When a (20-1) slab of monoclinic Cs2SnSe3 (No. 12) is calculated with r²SCAN+rVV10, the surface formation energy is 0.22 J m-2.
We ran r²SCAN on a (100) slab of cubic Na2WO4 and found that its valence band maximum below the vacuum level is 6.69 eV.
We ran HSE06 on Ag3Te2 (P-421m) and found that its D_calc is 7.20 g/cc and its E_hull (compound itself excluded from the hull) is 55 meV per atom.
We ran HSE06 on orthorhombic CdAlSbS (No. 24) and found that its computed band gap is 1.25 eV.
When monoclinic Sr2VN3 (No. 15) is calculated with r²SCAN, the computed smallest valence-to-conduction band separation at the same k-point is 1.87 eV.
We ran r²SCAN on a (01-14) slab of trigonal Ti3Ta2C4 (No. 164) and found that its electron work function is 3.95 eV.
When Sc6O5 (C2/m) is calculated with r²SCAN, the magnetization M is 0.00 μB per atom.
We ran HSE06 on monoclinic SnSe2 (No. 14) and found that its computed band gap is 2.32 eV. In the lab, SnSe2 (phase not stated) shows a band gap of 1.0 eV (indirect, bulk).
We ran r²SCAN on cubic Sc3Ga5O12 (No. 230) and found that its magnetization M is 0.00 μB per atom.
We ran r²SCAN+rVV10 on the (211) surface of In4As3S (I-42m) and found that its surface formation energy is 0.51 J m-2.
When Zn2NiSeO6 (R3) is calculated with r²SCAN+U, the volume is 10.0 A^3/atom.
We ran HSE06 on tetragonal SrPrVO4 (No. 107) and found that its D_calc is 6.13 g/cc and its E_hull (compound itself excluded from the hull) is 5 meV per atom.
We ran r²SCAN+rVV10 on Ba2VS4 (P21/m) (remark: the magnetic order is undecided) and found that its largest atomic magnetic moment is 0.85 Bohr magnetons and its volume magnetization μ_0M is 0.06 T.
We ran Boltzmann equation in r²SCAN+rVV10 on rock salt PbPo and found that its off-diagonal share of the lattice thermal conductivity at room temperature from r2SCAN Boltzmann transport is 6.00 %, its κ_ph anisotropy ratio (max/min, 300 K, r2SCAN-BTE) is 1.00, its lattice contribution to the thermal conductivity along the least conducting axis at room temperature, calculated by solving the BTE with the r²SCAN functional is 1.77 W m⁻¹ K⁻¹, its average phonon linewidth-to-frequency ratio at room temperature from the Boltzmann transport equation with r2SCAN is 6.50 % and its average κ_lat (r2SCAN+vdW, 300 K) is 1.8 W m⁻¹ K⁻¹.
We ran r²SCANh on Ba2ZnO3 (C2/c) and found that its volume is 17.3 A^3/atom. When it is measured, the volume is 17.36 Å³/atom (diffraction).
We ran r²SCAN on rhombohedral HoBiS3 (No. 161) and found that its D_calc is 5.96 g/cc and its E_hull (compound itself excluded from the hull) is 30 meV per atom.